1. trigonal ZrPtSe2Te2 (P3m1, no. 156), +0.75% uniaxial strain along [11-20]: r²SCAN+D3(BJ) lattice constant a 3.871 Å, lattice constant c 11.87 Å, density 7.504 g/cm³, mean distance to the nearest neighbour 2.676 Å, shortest distance from Se to its first shell of neighbours 2.571 Å, longest distance from Se to its first shell of neighbours 2.697 Å
2. trigonal MgZn2S3 (P3m1, no. 156), -0.5% biaxial strain in the (0001) plane: DFT (r2SCAN) lattice constant a 3.848 Å, lattice constant c 9.536 Å, density 3.411 g/cm³, mean distance to the nearest neighbour 2.345 Å, shortest distance from Mg to its first shell of neighbours 2.394 Å, longest distance from Mg to its first shell of neighbours 2.448 Å
3. L12 Pt3In, +0.75% uniaxial strain along [111]: DFT (r2SCAN) lattice constant a 4.018 Å, density 17.92 g/cm³, mean distance to the nearest neighbour 2.832 Å, shortest distance from In to its first shell of neighbours 2.832 Å, longest distance from In to its first shell of neighbours 2.850 Å, mean transverse strain -0.236 % [experiment: unstrained Pt3In (Cu3Au type, Pm-3m): a = 3.99 Å; unstrained Pt3In (yixunite, Pm-3m): density 18.33 g/cm³]
4. orthorhombic In7N3As3Sb (Imm2, no. 44), -2.4% uniaxial strain along [001]: DFT (r2SCAN) lattice constant a 4.068 Å, lattice constant b 4.076 Å, lattice constant c 38.44 Å, density 6.213 g/cm³, mean distance to the nearest neighbour 2.411 Å, shortest distance from N to its first shell of neighbours 2.216 Å
5. monoclinic RhBr3 (C2/m, no. 12), at 2 GPa: HSE06+D3 lattice constant a 6.212 Å, lattice constant b 10.77 Å, lattice constant c 6.171 Å, density 5.811 g/cm³, mean distance to the nearest neighbour 2.458 Å, shortest distance from Rh to its first shell of neighbours 2.456 Å [experiment: RhBr3 (C2/m): a = 6.27, b = 10.85, c = 6.35 Å (cell quoted from ICSD 28245, on the paper's own axes); RhBr3 (monoclinic, C2/m) at ambient pressure: density 5.56 g/cm³]
6. rhombohedral Mg3CdGe8 (R-3m, no. 166): DFT (r2SCAN) lattice constant a 7.854 Å, lattice constant c 14.33 Å, density 4.989 g/cm³, mean distance to the nearest neighbour 2.642 Å
7. tetragonal CaRhNiSi2 (I-4m2, no. 119), +1.2% uniaxial strain along [110]: DFT (r2SCAN) lattice constant a 4.006 Å, lattice constant c 9.926 Å, density 5.377 g/cm³, mean distance to the nearest neighbour 2.496 Å, shortest distance from Ni to its first shell of neighbours 2.351 Å, longest distance from Ni to its first shell of neighbours 2.351 Å
8. tetragonal BaPt2As (I-42d, no. 122), -3% uniaxial strain along [110]: DFT (r2SCAN) lattice constant a 5.213 Å, lattice constant c 16.20 Å, density 9.101 g/cm³, mean distance to the nearest neighbour 2.668 Å, shortest distance from Ba to its first shell of neighbours 3.441 Å, longest distance from Ba to its first shell of neighbours 3.782 Å
9. monoclinic Ba2Er2O5 (C2/m, no. 12), +1.5% biaxial strain in the (010) plane: DFT (PBEsol) lattice constant a 12.36 Å, lattice constant b 4.169 Å, lattice constant c 7.092 Å, density 7.509 g/cm³, mean distance to the nearest neighbour 2.324 Å, shortest distance from O to its first shell of neighbours 2.186 Å
10. hexagonal Ti4ZnInN2 (P-6m2, no. 187): DFT (r2SCAN) lattice constant a 3.044 Å, lattice constant c 13.62 Å, density 6.076 g/cm³, mean distance to the nearest neighbour 2.282 Å
11. NbRuNiCu (Pmmm): DFT (r2SCAN) lattice constant a 3.517 Å, lattice constant b 3.766 Å, lattice constant c 3.987 Å, density 9.943 g/cm³, mean distance to the nearest neighbour 2.576 Å
12. 4H-Ag: DFT (r2SCAN) lattice constant a 2.910 Å, lattice constant c 9.445 Å, density 10.35 g/cm³, mean distance to the nearest neighbour 2.898 Å, shortest distance from Ag to its first shell of neighbours 2.898 Å, longest distance from Ag to its first shell of neighbours 2.910 Å [experiment: a = 2.886, c = 10 Å (diffraction); Ag (cubic close-packed, Fm-3m): density 10.5 g/cm³]
13. C15 ZrCo2 (Fd-3m): DFT (r2SCAN) lattice constant a 6.840 Å, density 8.679 g/cm³, mean distance to the nearest neighbour 2.558 Å, shortest distance from Co to its first shell of neighbours 2.418 Å, longest distance from Co to its first shell of neighbours 2.418 Å [experiment: a = 6.95 Å (C15), density 8.46 g/cm³]
14. Ga3AlAsSb3 (Pmm2): DFT (r2SCAN) lattice constant a 4.258 Å, lattice constant b 8.525 Å, lattice constant c 6.017 Å, density 5.142 g/cm³, mean distance to the nearest neighbour 2.563 Å
15. tetragonal Cd2SeTe (I-42d, no. 122): hybrid DFT (HSE06) lattice constant a 6.354 Å, lattice constant c 12.69 Å, density 5.593 g/cm³, mean distance to the nearest neighbour 2.713 Å, shortest distance from Te to its first shell of neighbours 2.831 Å, longest distance from Te to its first shell of neighbours 2.831 Å
16. rhombohedral Ba2CuO2F (R-3m, no. 166), +1% biaxial strain in the (0001) plane: DFT (r2SCAN) lattice constant a 4.266 Å, lattice constant c 24.62 Å, density 4.997 g/cm³, mean distance to the nearest neighbour 2.239 Å, shortest distance from Cu to its first shell of neighbours 1.789 Å, longest distance from Cu to its first shell of neighbours 1.789 Å